Simulation summary

| crystal | symmetry | system | method | computed electronic band gap [eV] | lab value |
|---|---|---|---|---|---|
| HgB₂S₄ | I4̄, #82 | - | HSE06 | 2.59 | - |
| K₃InP₂ | Ibam, #72 | start: r²SCAN | GW (G₀W₀@r2SCAN) | 1.79 | - |
| AlHAsO4(OH) | Cc | - | r2SCAN+rVV10 | 4.83 | - |
| SiB3 | P2/m | - | DD-r2SCANH | 2.09 | SiB3 (Imma): band gap = 2.0 eV (diffuse reflectance) |
| Sr2YNbO6 | P21/c | - | r²SCAN | 3.84 | band gap = 3.9 eV (powder, diffuse reflectance) |
| HgPdS₂ | P2₁/c, #14 | - | DD-r2SCANH with spin-orbit coupling | 1.35 | - |
| CdAlCl₄ | P1̄, #2 | - | HSE06 | 3.85 | - |
| LiCr₂As₃ | P6₃/mcm, #193 | - | PBE | 0.00 | - |
| BaFe₂OSe₂ | P4/mmm, #123 | - | r²SCAN | 0.57 | - |
| SbSeI | Pnma | - | HSE06 | 1.84 | band gap = 1.7 eV (powder, diffuse reflectance) |
| EuGaO₃ | Pnma, #62 | - | r²SCAN | 0.40 | - |
| vacancy-ordered double perovskite Rb₂PdCl₆ | - | - | HSE06 | 2.27 | - |